DFT results

Formula  Space group  System  Theory  Remark  Result  expt.
Pb2SBr2  R-3m  -  SCAN+rVV10  -  mean atomic volume 31.1 Å³ per atom  -
MgCd5S6  Cm  -  DFT (LDA)  -  calculated lowest direct bandgap 1.137 eV  -
AuK5I4  I4/mmm  -  DFT (LDA)  -  electron effective mass m* 0.55 m_e  -
FePd2Rh  I-4m2  at 4 GPa  DFT-r2SCAN  -  lowest zone-centre optic mode frequency (negative when imaginary) 137.8 1/cm  -
Sb2S2Se  R-3m  -1.5% biaxial strain in the (0001) plane  optB86b-vdW  -  mean atomic volume 24.9 Å³ per atom  -
ordered Al0.25Ga0.75O  C2  -  DFT-r2SCAN  without LO-TO splitting  highest-frequency Γ mode without LO–TO splitting 697 1/cm  -
Rb2HgO2  I4/mmm  -2% biaxial strain in the (110) plane  DFT-PBEsol  -  mean atomic volume 23.4 Å³ per atom  unstrained Rb2HgO2 (I4/mmm): volume 24.20 Å³/atom (diffraction)
SnSi4O9  C2  -  AM05  -  mean high-frequency relative permittivity 3.465; isotropically averaged refractive index n(λ → ∞) 1.861  -
Ti2BC  Amm2  -  DFT-HSE06  -  mean atomic volume 9.7 Å³ per atom  -
V3MoSi2Ge2  Pmm2  -  DFT-PBEsol  -  θ_D from elastic constants 380.4 K  -
VTl3Se4  I-43m  +4.5% biaxial strain in the (111) plane, other dimensions held  mBJ  -  calculated lowest direct bandgap 1.849 eV  -
Ba2LaAsO6  C2/m  -  DFT-PBEsol  doubtful  direction-averaged hole mass m_h (harmonic mean) 1.664 m_e  -
Ga2PSb  Cm  -  DFT-r2SCAN  -  lowest zone-centre optic mode frequency (negative when imaginary) 52.15 1/cm  -
CuCoWTi  Pmmm  +2% uniaxial strain along [001]  DFT-HSE06  -  calculated E_g 0.00 eV  -
SnMg2Te3  Immm  -  DFT (LDA)  -  mean atomic volume 26.9 Å³ per atom  -
CaAu2Al  P63/mmc  -  DFT-r2SCAN  -  mean atomic volume 20.8 Å³ per atom  -